[r²SCAN] chalcopyrite silver aluminum selenide: calculated band gap = 1.79 eV [experiment: band gap 2.7 eV (powder, diffuse reflectance)]
[DD-RSH-CAM with spin-orbit coupling] BeGa2Se4 in I-42m: calculated band gap = 2.60 eV
[r²SCAN] BeIn2S4 in I-42m: calculated band gap = 2.18 eV
[HSE06] vacancy-ordered double perovskite cesium zirconium chloride: calculated band gap = 4.95 eV [experiment: Cs2ZrCl6 (Fm-3m): optical gap 4.77 eV (nanostructure, UV-visible absorption onset)]